Calculated properties

With PET-OMAD-S (machine-learned potential), we obtain for monoclinic Cd4SeS3 (No. 8) a cell volume per atom of 25.6 Å³/atom.
Calculations on trigonal InAlN2 (No. 156) with PBE yield a cell volume per atom of 13.4 Å³/atom.
In the lab, Cs2O (R-3m) at ambient pressure shows a volume of 33.10 Å³/atom (diffraction). Calculations on anti-CdCl2-type Cs2O (pressurized to 4.5 GPa) with PBEsol yield a cell volume per atom of 26.8 Å³/atom.
With PBEsol, we obtain for Heusler MgNi2In (No. 225) a cell volume per atom of 14.2 Å³/atom.
Experiment gives CsCl (Fm-3m) a volume of 43.24 Å³/atom (diffraction). Calculations on B1 CsCl with PBE+D3 yield a cell volume per atom of 45.1 Å³/atom.
In experiments on KH (Fm-3m), the volume is 23.15 Å³/atom (diffraction). With PBEsol, we obtain for cubic KH (No. 225) a cell volume per atom of 22.0 Å³/atom.
Calculations on tetragonal HfNbGe2 (No. 123) with PET-MAD-S 1.6 (machine-learned potential) yield a cell volume per atom of 18.8 Å³/atom.
Calculations on cubic HfBr2 (No. 225) with MACE-MPA-0 (machine-learned potential) yield a cell volume per atom of 24.1 Å³/atom.
With BLYP, we obtain for Ti2AlN (P63/mmc) (-2% biaxial strain in the (0001) plane) a cell volume per atom of 13.4 Å³/atom.
Experimentally, unstrained Si (Fd-3m) has a volume of 20.02 Å³/atom (diffraction). With PBEsol, we obtain for lonsdaleite Si (+0.8% [11-20] uniaxial strain) a cell volume per atom of 20.1 Å³/atom.
Measurements on unstrained SiO2 (P42/mnm) find a volume of 7.77 Å³/atom (diffraction). Calculations on stishovite (SiO2) (No. 136) (+1% [100] uniaxial strain) with RPBE+D3 yield a cell volume per atom of 8.0 Å³/atom.
As measured, KO3Br (R3m) at ambient pressure has a volume of 16.95 Å³/atom (diffraction). With SevenNet-l3i5 (machine-learned potential), we obtain for KO3Br (R3m) (at 1.5 GPa) a cell volume per atom of 17.2 Å³/atom.
Calculations on rhombohedral AlBN2 (No. 160) with PBE yield a cell volume per atom of 8.3 Å³/atom.
Measurements on In (I4/mmm) find a volume of 25.49 Å³/atom (diffraction). With PBE, we obtain for face-centered tetragonal In a cell volume per atom of 27.8 Å³/atom.
With rev-vdW-DF2, we obtain for trigonal Zr2TaC3 (No. 164) a cell volume per atom of 12.3 Å³/atom.
Calculations on PtCoO2 (R-3m) with PBE+U yield a cell volume per atom of 10.5 Å³/atom.